Experiment gives Al0.5In0.5N (alloy, wurtzite, P63mc) an optical gap of 2.56 eV (film, sputtered on sapphire, degenerate n-type 10^20-10^21 cm-3, Burstein-Moss shifted). The (100) surface of InAlN2 [Pmn21] (9.9 Å film) was studied in PBEsol, where its calculated band gap equals 1.33 eV.
Measurements on InAs (wurtzite, P63mc) find a band gap of 0.48 eV (nanostructure, 10 K, polarized photocurrent spectroscopy). Within PBE, the (10-10) surface of wurtzite InAs [P63mc] (11.2 Å film) is found to have a calculated band gap of 0.60 eV.
Measurements on bulk In (I4/mmm) find a band gap of 0 eV (a metal, no gap). Within PBE, the (001) surface of In [I4/mmm] (4.6 Å film) is found to have a calculated band gap of 0.00 eV.
A (100)-oriented surface of orthorhombic Ru1 Se1 Te1 [Pmn2₁, orthorhombic] (9.9 Å thick layer) was studied in PBE (remark: doubtful: the gap is so narrow that the bands may be crossed or inverted), where its calculated band gap equals 0.02 eV.
rhombohedral Ag3 Na1 O12 Sb2 Ta2 [R3, rhombohedral] was studied in PBE, where its calculated band gap equals 1.81 eV.
The (010) surface of CaC2-II [C2/c] (6.1 Å film) was studied in HSE06@PBE, where its calculated band gap equals 3.22 eV.
Measurements on bulk PbTe (Fm-3m) find a band gap of 0.31 eV (direct). Within LDA, the (001) surface of rock-salt PbTe [Fm-3m] (9.6 Å film) is found to have a calculated band gap of 0.73 eV.
antiferrodistortive europium titanate was studied in r2SCAN, where its calculated band gap equals 0.00 eV.
Experiment gives bulk C (diamond, Fd-3m) a band gap of 5.5 eV (298 K). Within HSE06, a (111)-oriented surface of cubic carbon [Fd3̄m, cubic] (H-capped slab of thickness 12.3 Å) is found to have a calculated band gap of 3.32 eV.
In experiments on bulk PbF2 (cubic, Fm-3m), the band gap is 5.0 eV. Within HSE06@PBE, a (001)-oriented surface of tetragonal lead fluoride [P4₁2₁2, tetragonal] (10.0 Å thick layer) is found to have a calculated band gap of 5.24 eV.
Experiment gives NbOI2 (C2) an optical gap of 1.74 eV (nanostructure, 100 nm, optical absorption). A 2D form of monoclinic niobium oxide diiodide [C2, monoclinic] (layer count 2) was studied in HSE06@PBE, where its calculated band gap equals 1.68 eV.
Experimentally, Mn2 Se1 Te1 (alloy, P63mc) has a band gap of 2.7 eV (film, UV-visible optical transmission). Within r2SCAN, rhombohedral Mn2 Se1 Te1 [R3m, rhombohedral] (remark: not the ground state; doubtful: the gap is so narrow that the bands may be crossed or inverted) is found to have a calculated band gap of 0.12 eV.
Experimentally, bulk AlN (hexagonal) has a band gap of 6.2 eV (300 K, direct). Within r2SCAN, a (110)-oriented surface of B1 aluminum nitride (12.9 Å thick layer) is found to have a calculated band gap of 1.51 eV.
Measurements on GaS (3-layer polytype, R-3m) find a band gap of 2.55 eV (film, room-temperature photoluminescence). A 2D form of rhombohedral gallium(II) sulfide [R3̄m, rhombohedral] (layer count 2) was studied in HSE06, where its calculated band gap equals 2.91 eV.
Within PBE, a (101̄1)-oriented surface of trigonal Ge2 Sn1 [P3̄m1, trigonal] (H-capped slab of thickness 3.5 Å) is found to have a calculated band gap of 0.00 eV.
Experimentally, bulk BP (zinc blende, F-43m) has a band gap of 2.0 eV. A (110)-oriented surface of zinc-blende boron phosphide [F4̄3m, cubic] (9.6 Å thick layer) was studied in HSE06, where its calculated band gap equals 1.28 eV.
Within r2SCAN, a 2D form of monoclinic S1 Se3 W2 [Cm, monoclinic] (1L nanosheet) is found to have a calculated band gap of 1.74 eV.
As measured, Ga0.2In0.8Sb (alloy, F-43m) has a band gap of 0.23 eV (polycrystal, 300 K, electrical and optical). Within PBE+D4, orthorhombic Ga1 In4 Sb5 [Imm2, orthorhombic] is found to have a calculated band gap of 0.00 eV.
monoclinic As1 La2 O8 Ta1 [Cm, monoclinic] was studied in PBE0@PBE, where its calculated band gap equals 4.73 eV.
Within PBE, tetragonal In3 Sc1 Te4 [I4̄2m, tetragonal] (remark: doubtful: the gap is so narrow that the bands may be crossed or inverted) is found to have a calculated band gap of 0.06 eV.
In experiments on WS2 (R3m), the optical gap is 2.07 eV (3R). Within LDA, 3R-tungsten disulfide is found to have a calculated band gap of 0.83 eV.
Within PBEsol, a (112̄0)-oriented surface of trigonal Ag1 Au3 In1 [P3m1, trigonal] (6.9 Å thick layer) is found to have a calculated band gap of 0.00 eV.
A (100)-oriented surface of orthorhombic Au3 Bi1 [Pmmn, orthorhombic] (7.0 Å thick layer) was studied in PBE, where its calculated band gap equals 0.00 eV.
Measurements on bulk InSb (zincblende, F-43m) find a band gap of 0.17 eV (300 K). A (110)-oriented surface of zinc-blende indium antimonide [F4̄3m, cubic] (11.7 Å thick layer) was studied in PBE, where its calculated band gap equals 0.50 eV.
Within HSE06@PBE, tetragonal BaO2 [I4/mmm] is found to have a calculated band gap of 3.95 eV.
A sheet of HfZrN2Cl2 [R3m] (2 layers) was studied in r2SCAN+rVV10, where its calculated band gap equals 2.28 eV.
Within HSE06@PBE, a (100)-oriented surface of tetragonal Ge1 O4 Si1 [P4̄2₁m, tetragonal] (8.7 Å thick layer) is found to have a calculated band gap of 4.60 eV.
cubic In1 Lu1 Ni1 Zn1 [F4̄3m, cubic] was studied in WC, where its calculated band gap equals 0.00 eV.
Experiment gives bulk MgF2 (P42/mnm) a band gap of 12.0 eV. The (001) surface of rutile MgF2 [P42/mnm] (9.3 Å film) was studied in PBE0@PBE, where its calculated band gap equals 9.01 eV.
Within HSE06@PBE, a (010)-oriented surface of orthorhombic Al1 As1 Ga1 P1 [Pmc2₁, orthorhombic] (6.8 Å thick layer) is found to have a calculated band gap of 1.89 eV.
A sheet of Sb4Se5S [Pmn21] (1 layer) was studied in HSE06@PBE, where its calculated band gap equals 1.44 eV.
A sheet of NbWS4 [Pmma] (1 layer) was studied in optB88-vdW, where its calculated band gap equals 0.00 eV.